{"compound": "Ti2AlC MAX phase", "space_group": "P63/mmc", "method": "vdW-DF2", "polycrystalline shear modulus G [GPa]": 102, "effective isotropic Young modulus Y [GPa]": 240, "isotropic Poisson's ratio": 0.176, "C11 [GPa]": 268, "C12 [GPa]": 53.4, "C13 [GPa]": 54.9, "experimental value": "shear modulus = 118 GPa (polycrystal, ultrasonic speeds of sound), Young's modulus = 277 GPa (polycrystal, ultrasonic speeds of sound), Poisson's ratio = 0.169 (300 K, resonant ultrasound spectroscopy)"}
{"compound": "BaNd2O10Ti3", "space_group": "P2_1/m", "method": "DFT (LDA)", "remark": "it relaxed far from the starting structure", "ε∞": 5.44}
{"compound": "rock-salt lithium iodide", "method": "r²SCAN0", "calculated band gap Eg [eV]": 6.4, "experimental value": "band gap = 6.1 eV (rock salt, mostly low-temperature values)"}
{"compound": "filled skutterudite LaRu4Sb12", "method": "r²SCAN+D4", "C33 [GPa]": 215, "C44 [GPa]": 45.9, "C66 [GPa]": 45.9}
{"compound": "orthorhombic perovskite lanthanum gallate", "method": "PBEsol, under hydrostatic pressure", "bulk modulus [GPa]": 171, "experimental value": "bulk modulus = 172 GPa (isothermal equation of state from diffraction to 2.2 GPa)"}
{"compound": "monoclinic copper germanium sulfide", "method": "optB88-vdW", "polycrystalline shear modulus G [GPa]": 31.6, "effective isotropic Young modulus Y [GPa]": 82.9, "isotropic Poisson's ratio": 0.310, "C11 [GPa]": 127, "C12 [GPa]": 50.4, "C13 [GPa]": 43.4}
{"compound": "NbAu2", "space_group": "P6/mmm", "method": "RPBE", "a-axis lattice constant [Å]": 4.722, "length of lattice vector c [Å]": 2.781, "experimental value": "a = 4.61, c = 2.72 Å (diffraction)"}
{"compound": "K2S", "space_group": "Fm-3m", "method": "DFT-r2SCAN", "atomisation energy per atom [eV/atom]": 2.82, "experimental value": "cohesive energy = 199.9 kcal/mol (experimental atomization energy per formula unit)"}